{"compound": "delta-Pd2Al3", "space_group": "P-3m1", "system": "-1% uniaxial deformation along [1-100]", "method": "CHGNet 0.3.0 (machine-learned potential)", "volume [Å³ per atom]": 16}
{"compound": "calcium scandate (CaSc2O4)", "space_group": "Pnma", "system": "at 5 gigapascals", "method": "HSE06 hybrid DFT", "calculated band gap [eV]": 5.2}
{"compound": "triuranium octoxide (U3O8)", "space_group": "Cmmm", "system": "initial structure: C222", "method": "DFT (PBEsol)", "formation energy [eV per atom]": -3.1, "lab value": "U3O8 (alpha): formation enthalpy -3574.8 kJ/mol (298 K)"}
{"compound": "Co5Ge3", "space_group": "Cmmm", "method": "PBEsol+DMFT", "calculated band gap [eV]": 0.0}
{"compound": "cubic Mn3Ga", "space_group": "Fm-3m", "system": "biaxially strained by +2% in the (111) plane", "method": "DFT (PBEsol)", "lattice constant a [Å]": 5.765, "density [g/cm³]": 8.133, "mean distance to the nearest neighbour [Å]": 2.444, "shortest distance from Ga to its first shell of neighbours [Å]": 2.455, "longest distance from Ga to its first shell of neighbours [Å]": 2.510, "strain normal to the (111) plane [%]": -0.970, "lab value": "Mn3Ga (D0_3, Fm-3m): a = 5.91 Å (cubic, out-of-plane parameter, film on V (001)); unstrained Mn3Ga (tetragonal, I4/mmm): density 7184 kg/m³ (300 K, from X-ray cell)"}
{"compound": "C5FeO5", "space_group": "C2/c", "method": "rev-vdW-DF2", "volume [Å³ per atom]": 15, "lab value": "volume 16.01 Å³/atom (diffraction)"}
{"compound": "In3GaAl2Sb6", "space_group": "Cm", "system": "ordering with Cm symmetry, 67% of pairs unlike", "method": "r2SCAN meta-GGA", "mean electron effective mass [electron masses]": 0.04}
{"compound": "thiourea (CH4N2S)", "space_group": "Pnma", "system": "at 4 GPa", "method": "r2SCAN+D3(BJ)", "volume [Å³ per atom]": 9, "lab value": "CH4N2S (Pnma) at ambient pressure: volume 11.27 Å³/atom (diffraction)"}
{"compound": "Ni3Au2AgPb2", "space_group": "Amm2", "method": "DFT (PBEsol)", "volume [Å³ per atom]": 18}
{"compound": "Pb5SiC4", "space_group": "Cm", "method": "PET-MAD-S 1.6 (machine-learned potential)", "volume [Å³ per atom]": 24}
{"compound": "Ta2V", "space_group": "I4/mmm", "method": "HSE06 hybrid DFT", "elastic constant C13 [GPa]": 164.8, "elastic constant C33 [GPa]": 279.5, "elastic constant C44 [GPa]": 47.67, "Poisson's ratio (Hill average)": 0.390, "longitudinal speed of sound in a polycrystal [km/s]": 4.380, "transverse speed of sound in a polycrystal [km/s]": 1.862}
{"compound": "Mn7Ni3", "space_group": "C2/m", "method": "DFT (PBEsol)", "remark": "not the ground state; doubtful", "mean distance from the Mn site to its 12 nearest neighbours [Å]": 2.461}
{"compound": "HgAl2Po4", "space_group": "I-4", "method": "r2SCAN meta-GGA", "hole mass (harmonic mean over directions) [m_e]": 0.130}
{"compound": "CsHgTlCl6", "space_group": "P312", "system": "+1% uniaxial deformation along [11-20]", "method": "DFT (PBEsol)", "volume [Å³ per atom]": 34}
{"compound": "carbon disulfide (CS2)", "space_group": "Cmce", "system": "-2.4% biaxial strain in (001), no Poisson relaxation", "method": "HSE06+D3", "mean distance to the nearest neighbour [Å]": 1.542, "shortest distance from C to its first shell of neighbours [Å]": 1.542, "longest distance from C to its first shell of neighbours [Å]": 1.542}
{"compound": "SrYLuF8", "space_group": "C2/m", "method": "r2SCAN meta-GGA", "formation energy [eV per atom]": -4.4}